Computed values

PbSn$_{4}$S$_{5}$ (space group R$\bar{3}$m) by DFT-PBEsol → V/N 24.1 A^3/atom
Zr$_{4}$MoN$_{4}$ (space group I4/m), +0.75% biaxial strain in the (001) plane by DFT-PBEsol → V/N 12.6 A^3/atom
InSeO3H (space group P-1) by DFT-PBEsol → V/N 13.4 A^3/atom
Mn$_{2}$Ag$_{5}$Ga (space group P2/m) by DFT-PBEsol → V/N 16.0 A^3/atom
Mg$_{4}$CdZnS$_{6}$ (space group P2/m) by optB88-vdW → V/N 18.4 A^3/atom
TeAsI (space group P3m1) by HSE06+D3 → V/N 31.7 A^3/atom
Ti$_{4}$Ru$_{6}$Bi$_{2}$SbAs (space group Cm), -2% biaxial strain in the (001) plane by PET-MAD-S 1.6 (machine-learned potential) → V/N 16.6 A^3/atom
TiPtO$_{4}$ (space group P2/m) by MS-B86bl → V/N 10.9 A^3/atom
TlNO2 (space group P3121) by DFT-r2SCAN → V/N 16.3 A^3/atom
C$_{12}$H$_{12}$N$_{2}$Te$_{2}$ (space group P$\bar{1}$) by HSE06+D3 → V/N 11.7 A^3/atom; vs experiment: volume 11.63 Å³/atom (93 K, diffraction)
BeHg$_{3}$S$_{4}$ (space group P$\bar{4}$3m) by DFT-PBEsol → V/N 22.1 A^3/atom
VPd3 (space group Pm-3m) by BEEF-vdW → V/N 15.1 A^3/atom; vs experiment: VPd3 (I4/mmm): volume 14.34 Å³/atom (diffraction)
UCu$_{2}$Si$_{2}$ (space group P4/nmm) by PET-OMat-S (machine-learned potential) → V/N 15.8 A^3/atom; vs experiment: UCu2Si2 (I4/mmm): volume 15.75 Å³/atom (diffraction)
InVF$_{6}$ (space group Fm$\bar{3}$m) by PET-OMat-S (machine-learned potential) → V/N 16.8 A^3/atom
C$_{2}$H$_{6}$Br$_{5}$SeTa (space group Cmc2$_{1}$), at 1 GPa by r2SCAN+rVV10+SOC → V/N 18.3 A^3/atom
Sr$_{2}$FeTaO$_{6}$ (space group P4/mmm), +2% biaxial strain in the (001) plane by DFT-r2SCAN → V/N 13.0 A^3/atom; vs experiment: unstrained Sr2FeTaO6 (P21/c): volume 12.57 Å³/atom (diffraction)
CoPd$_{2}$IrGe$_{8}$ (space group C2), at 3 GPa by DFT-PBEsol → V/N 15.7 A^3/atom
MoPdTe$_{4}$ (space group Cm) by r2SCAN+rVV10 → V/N 25.3 A^3/atom
FeCo$_{2}$Ge (space group P4/mmm), -1.6% biaxial strain in the (001) plane by MACE-MPA-0 (machine-learned potential) → V/N 11.7 A^3/atom
CaGe$_{2}$O$_{5}$ (space group P$\bar{1}$) by rigid-ion Morse (force field) (remark: doubtful) → V/N 11.8 A^3/atom; vs experiment: volume 11.35 Å³/atom (diffraction)
La$_{2}$CoAg (space group P2/m) by DFT-r2SCAN → V/N 24.4 A^3/atom
NaSrSb (space group P6$_{3}$/mmc), +1% uniaxial strain along [1-100] by SCAN+rVV10 → V/N 31.4 A^3/atom
Cs2GaInI6 (space group P4/mmm) by MACE-MPA-0 (machine-learned potential) → V/N 44.8 A^3/atom
Sb$_{4}$S$_{3}$ (space group R$\bar{3}$m), -1% biaxial strain in the (0001) plane by rev-vdW-DF2 → V/N 26.0 A^3/atom